Calculated properties

r²SCAN gives the (10-11) surface of SrTiO3 (R-3) (4.4 Å film) an E_vac − E_VBM of 5.11 eV. Experiment gives SrTiO3 (cubic perovskite, Pm-3m) an ionisation energy of 7.5 eV ((001) face, photoelectron spectroscopy). GGA-PBEsol predicts that the CsPbAs (010) surface (R3m) (10.9 Å film) has an E_vac − E_VBM of 3.18 eV. GGA-PBEsol gives the (010) surface of Cd3Zn2Te5 (Cm) (4.5 Å film) an E_vac − E_VBM of 5.37 eV. rVV10 gives an ultrathin sheet of CoTeBr (C2/m) (5 layers) an E_vac − E_VBM of 5.12 eV.